First-principles data

Within r2SCAN+rVV10, aluminum selenide (Al2Se3) [P-3m1] is found to have a volume of 22 Å³/atom. Measurements on Al2Se3 (Cc) find a volume of 24.63 Å³/atom (diffraction). Ba3Hg2O [Cmcm] was studied in r2SCAN+rVV10, where its volume equals 34 Å³/atom. Within r²SCAN, YPd5Al2 [I4/mmm] is found to have a volume of 16 Å³/atom. calcium tellurite (CaTeO3) [P2_1] was studied in HSE06, where its volume equals 18 Å³/atom. As measured, it has a volume of 17.48 Å³/atom (diffraction). Within HSE06, Ca8Mn8VSi7O32 [Cm] is found to have a volume of 13 Å³/atom. Within r2SCAN+rVV10, Li2Pb5Cl12 [C2/m] is found to have a volume of 27 Å³/atom. Within r²SCAN, MnCo8 [I4/mmm] is found to have a volume of 11 Å³/atom. Ti10VBi5 [I422] was studied in r²SCAN, where its volume equals 19 Å³/atom. tetragonal bismuth oxyiodide [P4/nmm] was studied in HSE06+D3, where its volume equals 23 Å³/atom. Experimentally, it has a volume of 24.34 Å³/atom (295 K, diffraction). B1 hafnium nitride (without spin polarization) was studied in r2SCAN+rVV10, where its volume equals 12 Å³/atom. Experimentally, HfN (Fm-3m) has a volume of 11.53 Å³/atom (diffraction). SrNiAl2 [Cmcm] was studied in r²SCAN, where its volume equals 21 Å³/atom. magnesium cyanamide (MgCN2) [R-3m] was studied in r²SCAN, where its volume equals 11 Å³/atom. LiY4Zn3 [I4/mmm] was studied in r²SCAN, where its volume equals 23 Å³/atom. Sr8As5Br [I-4] was studied in r2SCAN+rVV10, where its volume equals 30 Å³/atom. BaSm2O4 [Pnma] was studied in r²SCAN, where its volume equals 17 Å³/atom. Within r2SCAN+rVV10, silver pyrosulfate (Ag2S2O7) [P-1] is found to have a volume of 12 Å³/atom. Within r²SCAN, tungsten pentoxide (W2O5) [Cmmm] is found to have a volume of 13 Å³/atom. InAl2P3 [Cc] was studied in r2SCAN+rVV10, where its volume equals 22 Å³/atom. ε-indium monoselenide [P-6m2] was studied in r2SCAN+rVV10, where its volume equals 29 Å³/atom. Within r²SCAN, SrCoRuO5 [C2/c] is found to have a volume of 13 Å³/atom. Within PBEsol, CuAl2-type dichromium boride is found to have a volume of 9 Å³/atom. Experimentally, Cr2B (I4/mcm) has a volume of 9.67 Å³/atom (diffraction). Within HSEsol, In15AlTe8Se16 [Cm] is found to have a volume of 34 Å³/atom. AgGa3(NO2)4(NO3)16 [P1] was studied in r2SCAN+rVV10, where its volume equals 12 Å³/atom. LaNiAg [Cmcm] was studied in r²SCAN, where its volume equals 21 Å³/atom.